Crystal & Symmetry & Case & Theory & Remark & Result & observed \\
\hline
CaZn$_{2}$Sb$_{2}$ & Amm2, no. 38 & P$_\text{Sb}$ (8-fold site), 1 in 12 & DFT-r2SCAN & - & a 4.325 Å; unit-cell edge length b 4.257 Å; lattice constant c 13.77 Å; average bond length at the dopant site (8 nearest neighbors) 2.867 Å; per-atom volume change ΔV/V$_{0}$ -2.015 % & - \\
Zr$_{4}$CoAg(110) surface & P4/mmm, no. 123 & 4.5 Å film & DFT-PBEsol & - & workfunction 3.67 eV & - \\
HfTi$_{7}$C$_{2}$N$_{2}$ & Pmm2, no. 25 & - & DFT-HSE06 & - & average DOS within approximately ±0.4 eV of the Fermi level 0.392 states/eV per atom & - \\
Na4InRh3Se8 & R-3m & - & DFT-HSE06 & doubtful: the result may have an error that comes from the set-up or the analysis & average electron effective mass 0.42 mₑ & - \\
CsVI$_{3}$(10$\bar{1}$0) surface & P6$_{3}$/mmc, no. 194 & 6.9 Å film & DFT-HSE06 & not the ground state & surface energy 0.06 J/m^2 & - \\
MnSbSe2Br & Pnma & - & DFT-PBEsol & not the ground state & mean atomic volume 24.3 Å^3/atom & volume = 25.57 Å³/atom (diffraction) \\
In$_{4}$Ga$_{4}$As$_{3}$Sb$_{5}$ & Pmm2, no. 25 & Se$_\text{Sb}$ (site 2 of 5), 1 in 10 & DFT-r2SCAN & - & a 4.371 Å; unit-cell edge length b 4.357 Å; lattice constant c 24.72 Å; average bond length at the dopant site (4 nearest neighbors) 2.681 Å; per-atom volume change ΔV/V$_{0}$ -0.245 % & - \\
PtTe2 & Pa-3 & - & revTPSS & - & calculated HOMO-LUMO gap 0.000 eV & - \\
Hf$_{4}$PdGa & P4/mcc, no. 124 & Ni$_\text{Pd}$, 1 in 4 & DFT-PBEsol & - & average DOS within approximately ±0.4 eV of the Fermi level 1.066 states/eV per atom & - \\
Hf$_{4}$Cr$_{3}$C$_{2}$N$_{5}$ & R3m, no. 160 & Zr$_\text{Hf}$ (site 3 of 4), 25% Zr & PBEsol+DMFT & - & largest persistent d-electron local moment in the paramagnet 2.237 Bohr magnetons; largest instantaneous d-shell magnetic moment 2.640 Bohr magnetons & - \\
FeSi & Pm$\bar{3}$m, no. 221 & Ga$_\text{Si}$, 1 in 16 & DFT (LDA) & - & average DOS within approximately ±0.4 eV of the Fermi level 0.302 states/eV per atom & - \\
HfTiMoPd(110) surface & P4mm, no. 99 & 4.6 Å film & DFT-PBEsol & - & workfunction 4.28 eV & - \\
Ba$_{3}$IrO$_{6}$ & - & (010) slab, about 12 Å thick (on the ordered crystal's own axes) & DFT-HSE06 & not the ground state; doubtful & calculated E$_{gap}$ 1.42 eV & - \\
SrNiH$_{6}$(11$\bar{2}$0) surface & R$\bar{3}$m, no. 166 & 11.6 Å film & DFT-PBEsol & - & surface energy 0.65 J/m^2 & - \\
YAu$_{3}$Ga$_{2}$ & C2/m, no. 12 & - & r²SCAN-L & - & average DOS within approximately ±0.4 eV of the Fermi level 0.351 states/eV per atom & - \\
BaCuSn(010) surface & C2/m, no. 12 & 4.4 Å film & DFT-r2SCAN & - & mean distance to the closest neighbouring atom 2.762 Å; film thickness measured between the outermost atomic centers 3.014 Å & - \\
Cd$_{4}$SeS$_{3}$ & Amm2, no. 38 & - & Stillinger-Weber (force field) & - & mean atomic volume 27.9 Å^3/atom & - \\
PtMn & P4/mmm, no. 123 & - & TM & doubtful: the run may have ended in a false, metastable or unconverged electronic or spin state & average DOS within approximately ±0.4 eV of the Fermi level 0.554 states/eV per atom & - \\
CaScZn4 & F-43m & - & r²SCAN+D3(BJ)-ATM+SOC & - & average DOS within approximately ±0.4 eV of the Fermi level 0.472 states/eV per atom & - \\
HgZn$_{2}$Te$_{3}$ & Cc, no. 9 & - & DFT-PBEsol & - & directionally averaged hole effective mass (harmonic mean) 0.103 mₑ; arithmetic mean of the Voigt and Reuss shear moduli 20.28 GPa; polycrystalline Young's modulus (Hill) 53.24 GPa; Poisson's ratio (Hill) 0.313; longitudinal wave velocity of the polycrystalline aggregate 3.353 km s⁻¹ & - \\
VMo$_{3}$Ga$_{2}$C$_{2}$ & P3m1, no. 156 & v$_\text{C}^{0}$ (next to 6 Mo), 32-atom cell & DFT-r2SCAN & - & average outward relaxation of the first-neighbor shell around the defect -0.125 Å; largest host-atom relaxation distance 0.128 Å & - \\
Fe$_{6}$Si & R$\bar{3}$m, no. 166 & Cr$_\text{Fe}$ (next to 8 Fe), 1 in 24 & DFT-r2SCAN & doubtful & energy of substitution 0.72 eV & - \\
FeCl$_{3}$ & P1, no. 1 & Sn$_\text{Fe}$ (site 1 of 2), 1 in 8 & vdW-DF-C09 & doubtful: it includes the strain energy of another functional's geometry & energy of substitution -0.28 eV & - \\
In3N2P & P3m1 & neutral In vacancy (site 6 of 6), 36-atom cell & HSE12s & - & average DOS within approximately ±0.4 eV of the Fermi level 0.283 states/eV per atom & - \\